Simulation summary

Calculations on Lu3SbF12 [Pm] with r²SCAN yield a net magnetic moment of 0.0 μB per atom.

With r²SCAN, we obtain for CsMnFeF6 [P41] a net magnetic moment of 0.0 μB per atom.

With r²SCAN, we obtain for MgMn2Ga4 [P4/mbm] (remark: the magnetic order is undecided) a net magnetic moment of 0.0 μB per atom.

With HSE, we obtain for Y2BeB2O7 [P-421m] a net magnetic moment of 0.0 μB per atom.

Calculations on K2NiFeO4 [I-4] with r²SCAN+U yield a net magnetic moment of 0.2 μB per atom.

Calculations on TbRuAl4Ge2 [R-3m] with r²SCAN (remark: 4f moments left out) yield a net magnetic moment of 0.0 μB per atom.

Calculations on CeCuGa [Pnma] with r²SCAN yield a net magnetic moment of 0.0 μB per atom.

With r²SCAN, we obtain for Pr2NiSiO6 [R-3] (remark: 4f moments left out) a net magnetic moment of 0.0 μB per atom.

Calculations on BeMnCrO4 [P21/c] with r²SCAN+U yield a net magnetic moment of 0.4 μB per atom.

With GGA-PBE, we obtain for CeFe5Al4 [R-3m] a net magnetic moment of 0.0 μB per atom.

Calculations on Cu2MnSiS4 [Pmn21] with r²SCAN+rVV10 yield a net magnetic moment of 0.0 μB per atom.

Calculations on CsKCo2O4 [P1] with r²SCAN yield a net magnetic moment of 0.0 μB per atom.

When MnNiRuSn (alloy, L2_1-type with Ni/Ru disorder on 4c/4d, Fm-3m) is measured, the saturation moment per atom is 0.4425 μB (3 K, SQUID magnetisation). Calculations on MnNiRuSn [F-43m] with r²SCAN yield a net magnetic moment of 1.3 μB per atom.

With r²SCAN, we obtain for Cs13Bi3F4 [Im-3m] a net magnetic moment of 0.0 μB per atom.

With r²SCAN+D4, we obtain for Bi2TaO4F3 [Cm] a net magnetic moment of 0.0 μB per atom.

Calculations on Li4RaBaTe4 [Cmmm] with HSEsol yield a net magnetic moment of 0.0 μB per atom.

Calculations on CaY2Se4 [C2/m] with HSEsol yield a net magnetic moment of 0.0 μB per atom.

With r²SCAN, we obtain for BaMg2Bi2 [P-3m1] a net magnetic moment of 0.0 μB per atom.

With GGA-PBE, we obtain for Ba2PN3 [Cmcm] a net magnetic moment of 0.0 μB per atom.

Calculations on H2SiO [Cmcm] with r²SCAN+D4 yield a net magnetic moment of 0.0 μB per atom.

Calculations on Nb(BF4)F4 [Cmcm] with r²SCAN yield a net magnetic moment of 0.0 μB per atom.

With HSEsol, we obtain for KLiCd3S4 [P3m1] a net magnetic moment of 0.0 μB per atom.

With r²SCAN, we obtain for LuCo4B4 [P42/nmc] a net magnetic moment of 0.0 μB per atom.

With r²SCAN, we obtain for GdAuIn [P-62m] a net magnetic moment of 0.0 μB per atom.

Calculations on YBeBN [P4/nmm] with GGA-PBE yield a net magnetic moment of 0.0 μB per atom.

With r²SCAN+rVV10, we obtain for LiNb(AsO4)2 [C2/m] a net magnetic moment of 0.0 μB per atom.

Calculations on RbCu4Cl5 [I-4] with HSE yield a net magnetic moment of 0.0 μB per atom.

With r²SCAN, we obtain for LiYbO2 [I41/amd] (remark: the magnetic order is undecided) a net magnetic moment of 0.2 μB per atom.

Calculations on monoclinic Rb2KYF6 with r²SCAN yield a net magnetic moment of 0.0 μB per atom.

With r²SCAN+U, we obtain for LiNiO2 [C2/m] a net magnetic moment of 0.0 μB per atom.

With r²SCAN, we obtain for VRu3IrBe3 [R-3m] a net magnetic moment of 0.0 μB per atom.

Calculations on TiCu2Si2 [I4/mmm] with r²SCAN+rVV10 yield a net magnetic moment of 0.0 μB per atom.